r2SCAN meta-GGA run on Mn9Pd10Ge8 in Cm finished: B0 = 127 GPa
r2SCAN meta-GGA run on Ruddlesden–Popper Ir2O7Sr3 in C2/c finished: B0 = 154 GPa; vs lab value: Ir2O7Sr3 (I4/mmm): bulk modulus = 157 GPa (298 K, synchrotron powder XRD in diamond anvil cell)
r2SCAN meta-GGA run on Hf4KNORbSb4 in P4/mmm finished: B0 = 41 GPa
r2SCAN meta-GGA run on Fe5Ge in P-3m1 finished: B0 = 165 GPa